KCuHfSe3 (P21/m): calculated and measured properties

### Band gap
| source | value | notes |
|---|---|---|
| r2SCAN | 0.57 eV | calculated |
| DD-r2SCANH with spin-orbit coupling | 1.47 eV | calculated |
| r2SCAN+rVV10 | 0.50 eV | calculated |
| HSE06 | 1.13 eV | calculated |
| experiment | 1.3 eV | powder, diffuse reflectance |